Simulation summary

Formula & Space group & measured & Functional & Result \\
\hline
ilmenite-type LN & R$\bar{3}$ & - & DFT (r2SCAN) & hole effective mass in the ab plane 1.9 m0; effective hole mass along the crystallographic c axis 3.9 m0 \\
La$_2$Y$_2$In & R$\bar{3}$m & - & DFT (r2SCAN) & rigidity modulus 21.6 GPa; Young's modulus of elasticity 54.3 GPa; Poisson's ratio 0.26; crystal density 5.67 g/cm3; bulk modulus 37.0 GPa; universal anisotropic index 2.2 \\
AgAuZn$_2$ & Cm & - & DFT (r2SCAN) & silver electric field gradient (V$_{zz}$) -2.05 ×10²¹ V/m²; asymmetry parameter of the electric field gradient at Ag 0.14 \\
LaNiIr & P$\bar{6}$m2 & - & DFT (r2SCAN) & reflectivity at 450 nm 60 %; reflectivity at 550 nm 55 %; reflectivity at 633 nm 60 %; reflectivity at 650 nm 61 % \\
Ba$_4$AsSe$_2$ & Cmcm & - & r2SCAN+rVV10 & arsenic electric field gradient (V$_{zz}$) -8.64 ×10²¹ V/m²; asymmetry parameter of the electric field gradient at As 0.91; abs(C$_Q$) for As 65.0 MHz; frequency of the uppermost As NQR line 36.7 MHz; selenium electric field gradient (V$_{zz}$) 0.54 ×10²¹ V/m²; asymmetry parameter of the electric field gradient at Se 0.17 \\
NiIrSe$_4$ & P2/m & - & r2SCAN+rVV10 & C$_{44}$ 41.0 GPa; C$_{55}$ 15.6 GPa; C$_{66}$ 24.2 GPa; C$_{15}$ 5.7 GPa; C$_{25}$ -4.4 GPa; C$_{35}$ 19.7 GPa \\
Y$_5$ZnTe$_4$ & I4/m & - & r2SCAN+rVV10 & average QTAIM atomic volume of Y 17.4 Å3; average QTAIM atomic volume of Zn 35.6 Å3; average QTAIM atomic volume of Te 40.3 Å3 \\
BaIn$_2$O$_4$ & Fd$\bar{3}$m & BaIn2O4 (monoclinic, P21/c): band gap = 2.8 eV (powder, diffuse reflectance) & r2SCAN+SOC & r2SCAN band gap with spin-orbit coupling 2.11 eV \\